Simulation summary

formula & space group & case & functional & remark & volume [Å³/atom] & measured \\
\hline
Ge$_3$Sn$_2$C$_3$ & Fmm2 & - & HSE12+SOC & - & 16.2 & - \\
Hf2ZrCN2 & P3m1 & +1.5% uniaxial strain along [11-20] & HSE12s & - & 12.1 & - \\
RuN2 & Pnnm & +1.5% uniaxial strain along [001] & DFT (PBEsol) & - & 8.9 & - \\
Sn$_4$C$_3$Ge & I$\bar{4}$2m & - & BEEF-vdW & - & 19.6 & - \\
SrPtO$_3$ & Cmcm & - & PET-OMat-S+D3(BJ) (machine-learned potential) & - & 12.6 & - \\
Tl2SiSe3 & P-1 & - & DFT (r2SCAN) & - & 30.0 & - \\
Al$_4$BP$_5$ & R3m & - & DFT (PBEsol) & - & 18.7 & - \\
NbPt$_3$ & Pm$\bar{3}$m & (001) in-plane biaxial strain of -0.5% & r2SCAN+SOC & - & 15.6 & unstrained NbPt3 (P21/m): volume 15.35 Å³/atom (diffraction) \\
FeB-type TiSi & Pnma & -0.8% biaxial strain in the (100) plane & DFT (r2SCAN) & - & 14.6 & - \\
In$_3$Al$_4$P$_4$As$_3$ & R3m & under 4 GPa & MS1 & - & 22.8 & - \\
Ti$_4$GaC$_2$S & P$\bar{6}$m2 & - & DFT (PBEsol) & - & 12.7 & - \\
TaMo$_2$AlB$_8$ & P6/mmm & - & DFT (r2SCAN) & - & 8.8 & - \\
tetragonal SiS2 & I-42d & -0.5% uniaxial strain along [100] & PET-OMat-S (machine-learned potential) & - & 23.2 & unstrained SiS2 (I-42d): volume 21.34 Å³/atom (diffraction) \\
In & I4/mmm & - & MACE-MPA-0 (machine-learned potential) & doubtful: it relaxed to a cell whose proportions differ from the given one's by over 8% & 27.2 & volume 25.49 Å³/atom (diffraction) \\
Rb4SeSO6 & P3m1, #156 & - & SevenNet-0 (machine-learned potential) & - & 22.3 & - \\
Mo$_2$WAl & Fm$\bar{3}$m & - & DFT (r2SCAN) & - & 15.4 & - \\
ReRhCoSi & F-43m & - & MACE-MPA-0 (machine-learned potential) & - & 13.1 & - \\
HfIrSn & F$\bar{4}$3m & - & hybrid DFT (HSE06) & - & 21.1 & - \\
Sn2ScSbS5 & R3m & - & DFT (LDA) & - & 22.8 & - \\
Ga5Al3TeSe7 & P3m1 & - & PET-OMat-S+D3(BJ) (machine-learned potential) & - & 25.2 & - \\
MnCo$_3$Ga$_4$ & P4/mmm & - & DFT (r2SCAN) & doubtful: the cells may be in different spin or electronic states, so their differences needn't come from the stated change & 12.2 & - \\
K$_2$Na$_2$OSe & P4mm & (100) in-plane biaxial strain of -0.8% & DFT (r2SCAN) & - & 22.1 & - \\
MgZnO$_2$ & P3m1 & (0001) in-plane biaxial strain of -1% & DFT (r2SCAN) & - & 11.7 & - \\
MgZnAl$_4$O$_8$ & R3m & - & DFT (PBEsol) & - & 9.4 & - \\